formula  symmetry  case  theory  result  lab value
Si₂C₃  C2/m, #12  +2% [100] uniaxial strain  TASK  electron effective mass m* 0.54 m₀  -
C8H18N2O4  C2/m  -  r²SCAN+D3(BJ)-ATM  average volume per atom 8.0 Å3/atom  volume = 8.38 Å³/atom (298 K, diffraction)
CaMnRuSi₂  I4̄m2, #119  120° spin spiral  PBEsol  average nearest-neighbor distance ⟨d_NN⟩ 2.512 Å  -
Cs2ZnGeSe4  P4/nbm  -  SevenNet-0 (machine-learned potential)  bulk modulus B 19 GPa  -